Formula  Symmetry  Method  Volume [Å³/atom]  experimental value
TiHf2S6  C2/m  PBE+D3(BJ)  20.5  -
Al3GaIn2As6  Cm  r2SCAN  24.6  -
Pt2Mo-type VNi2  Immm  LDA  10.7  volume 11.57 Å³/atom (diffraction)
CuAu-ordered Ga2SbAs  -  vdW-DF-cx  26.5  -
Nb4TaC2N3  Pm  PBE  11.1  -
InGaSe2  P-3m1  LDA  26.0  -
AlBAs2  R3m  PBEsol  18.2  -
L12 ZrIr3  Pm-3m  PBE  15.7  volume 15.29 Å³/atom (diffraction)
Y2ScGaN4  R3m  r2SCAN+rVV10  12.4  -
MgSiO3  R3c  r2SCAN  8.4  MgSiO3 (Pbca): volume 10.39 Å³/atom (diffraction)
Ti2ZrN3  Immm  PBE  10.5  -
TiHfPb2O6  R3m  MACE-MPA-0 (machine-learned potential)  13.7  -
In2TeS2  Imm2  PBE  31.0  -
Ga3In3As2P4  Cm  MACE-MPA-0 (machine-learned potential)  24.7  -
La4N3HF2  Pm  PBEsol  16.9  -
Bi4S3Te3  Cm  PBEsol  29.1  -
AlGa3N4  Cm  GFN1-xTB (tight binding)  12.8  -
CoTiO3  R-3  PET-OMat-S (machine-learned potential)  10.5  volume 10.27 Å³/atom (diffraction)
In2PSb  R3m  MACE-MPA-0 (machine-learned potential)  31.2  -
Sb2Se2Te  R3m  SevenNet-l3i5+D3(BJ) (machine-learned potential)  27.7  volume 28.79 Å³/atom (diffraction)
MgZnO2  Pmmn  PBE  9.9  -
hcp Cu  -  EAM (force field)  12.0  Cu (Fm-3m): volume 11.81 Å³/atom (diffraction)
FeSb2  Pnnm  PBEsol  19.3  volume 20.32 Å³/atom (diffraction)
NbHfCN  P4/mmm  PBEsol  11.3  -
chalcopyrite AgInSe2  I-42d  PBEsol  27.3  volume 27.27 Å³/atom (diffraction)
Li2ICl  P4/mmm  PBE  22.7  -
cubic TiBaO3  -  PET-OMat-S (machine-learned potential)  13.1  volume 13.14 Å³/atom (298 K, diffraction)
SiO2  P21  Vashishta (force field)  14.4  SiO2 (P3221): volume 12.56 Å³/atom (diffraction)
Nb2O5  P2/m  SevenNet-l3i5 (machine-learned potential)  14.4  Nb2O5 (C2/c): volume 11.91 Å³/atom (diffraction)
columbite-type SnO2  -  rigid-ion Morse (force field)  11.8  SnO2 (P42/mnm): volume 11.91 Å³/atom (diffraction)
IrRu  P4/mmm  PET-OMat-S (machine-learned potential)  14.1  -
MoW2S9  Cmmm  PBEsol  27.3  -